DFT results

Calculations on RuCoSi2 (P4/mmm) with vdW-DF yield a density of states within about 0.2 eV of the Fermi level of 0.509 states/eV per atom and a mean Fermi velocity of 3.647 10⁵ m/s.
With DFT (r2SCAN), we obtain for TaRuRhCu (P4mm) a density of states within about 0.2 eV of the Fermi level of 0.412 states/eV per atom, a mean Fermi velocity of 4.118 10⁵ m/s, a Drude plasma energy (mean over directions) of 3.969 eV, a Drude plasma energy (in the basal plane) of 4.217 eV, a Drude plasma energy (along c) of 3.418 eV and a resistivity times mean free path, ρλ (mean over directions) of 15.44 10⁻¹⁶ Ω m².
Calculations on bcc Ba (at 6 GPa) with PBEsol+SOC yield a density of states within about 0.2 eV of the Fermi level of 1.128 states/eV per atom.
Calculations on ScAuGe (P63mc) with DFT (r2SCAN) (remark: doubtful) yield a density of states within about 0.2 eV of the Fermi level of 0.133 states/eV per atom.
With DFT-PBE, we obtain for face-centered cubic Ir (at 4 GPa) a density of states within about 0.2 eV of the Fermi level of 0.954 states/eV per atom and a mean Fermi velocity of 7.661 10⁵ m/s.
With optB88-vdW, we obtain for NiRu (R-3m) a density of states within about 0.2 eV of the Fermi level of 1.356 states/eV per atom and a mean Fermi velocity of 3.644 10⁵ m/s.
With DFT-PBEsol, we obtain for CSi3 (R3m) a density of states within about 0.2 eV of the Fermi level of 0.232 states/eV per atom and a mean Fermi velocity of 8.245 10⁵ m/s.
With DFT-PBEsol, we obtain for hcp Cd (P63/mmc) (-0.8% uniaxial strain along [0001]) a density of states within about 0.2 eV of the Fermi level of 0.225 states/eV per atom, a mean Fermi velocity of 13.98 10⁵ m/s, a Drude plasma energy (mean over directions) of 8.069 eV, a Drude plasma energy (in the basal plane) of 7.816 eV, a Drude plasma energy (along c) of 8.550 eV and a resistivity times mean free path, ρλ (mean over directions) of 11.85 10⁻¹⁶ Ω m².
Calculations on TaAg3 (Pm-3m) with optB86b-vdW yield a density of states within about 0.2 eV of the Fermi level of 1.830 states/eV per atom and a mean Fermi velocity of 2.182 10⁵ m/s.
With DFT-PBEsol, we obtain for RuAgRh2 (P3m1) a density of states within about 0.2 eV of the Fermi level of 1.341 states/eV per atom, a mean Fermi velocity of 3.011 10⁵ m/s, a Drude plasma energy (mean over directions) of 5.834 eV, a Drude plasma energy (in the basal plane) of 6.450 eV, a Drude plasma energy (along c) of 4.348 eV and a resistivity times mean free path, ρλ (mean over directions) of 6.383 10⁻¹⁶ Ω m².
Calculations on Mo (Im-3m) (+1.5% shear strain between [110] and [001]) with RPBE yield a density of states within about 0.2 eV of the Fermi level of 0.629 states/eV per atom, a mean Fermi velocity of 7.760 10⁵ m/s, a Drude plasma energy (mean over directions) of 8.443 eV, a resistivity times mean free path, ρλ (mean over directions) of 6.141 10⁻¹⁶ Ω m², an energy relative to the unstrained cell of 1.282 meV/atom and a shear stress of 1.601 GPa. As measured, Mo (Im-3m) has a product of resistivity and mean free path of 7.7 10⁻¹⁶ Ω m² (film, 295 K, by Fuchs' model, Fuchs-Sondheimer fit of resistivity against thickness). As measured, unstrained Mo (Im-3m) has a plasma energy of 7.5 eV.
Calculations on cubic LuH2 with DFT (LDA) yield a density of states within about 0.2 eV of the Fermi level of 0.196 states/eV per atom and a mean Fermi velocity of 7.060 10⁵ m/s.
With DFT (r2SCAN), we obtain for famatinite Cu3SbS4 (I-42m) a density of states within about 0.2 eV of the Fermi level of 0.145 states/eV per atom.
With vdW-DF2, we obtain for WMoNSi (Pmm2) (on the lattice of WMoCSi) a density of states within about 0.2 eV of the Fermi level of 0.487 states/eV per atom and a mean Fermi velocity of 3.661 10⁵ m/s.
Calculations on ε-TiH2 (at 12 GPa) with r2SCAN+rVV10 yield a density of states within about 0.2 eV of the Fermi level of 0.259 states/eV per atom and a mean Fermi velocity of 3.193 10⁵ m/s.
Calculations on WMoB (P3m1) with DFT (LDA) yield a density of states within about 0.2 eV of the Fermi level of 0.401 states/eV per atom and a mean Fermi velocity of 5.781 10⁵ m/s.